Simulation summary

Compound & Symmetry & Case & Theory & Volume per atom [Å3/atom] & experiment \\
\hline
Hf5Sb4 & P63/mcm & - & DFT-r2SCAN & 22 & - \\
Ta$_2$GaSi & P6$_3$/mmc, no. 194 & - & vdW-DF-C09 & 17 & - \\
cubic LaCuO$_3$ & - & at 8 GPa & HSE12s & 11 & LaCuO3 (P4/mmm) at ambient pressure: volume = 11.59 Å³/atom (diffraction) \\
LiVIrAl & F-43m, no. 216 & - & DFT-HSE06 & 13 & - \\
gamma-Si$_3$N$_4$ & Fd-3m, no. 227 & - & DFT-HSE06 & 8 & Si3N4 (P63/m): volume = 10.39 Å³/atom (150 K, diffraction) \\
CdTeSe2 & C2/m & - & DFT (LDA) & 25 & - \\
Ba2AlSnAs & P21/m & - & MACE-MPA-0 (machine-learned potential) & 36 & - \\
NaMgSb & P4/nmm, no. 129 & -2% uniaxial strain along [110] & PET-OMAD-S+D3(BJ) (machine-learned potential) & 25 & unstrained NaMgSb (P4/nmm): volume = 27.57 Å³/atom (diffraction) \\
Ba5Ga5Sn & P-6m2 & +1.2% biaxial strain in the (0001) plane & DFT-HSE06 & 32 & - \\
Sn$_2$Ge$_5$Te$_7$ & R-3m, no. 166 & - & PET-OMAD-S (machine-learned potential) & 27 & - \\
CsAgPdSe$_2$ & Imm2, no. 44 & - & DFT-r2SCAN & 30 & - \\
Ba$_2$ZrSTe$_2$Se & Immm, no. 71 & - & DFT-r2SCAN & 33 & - \\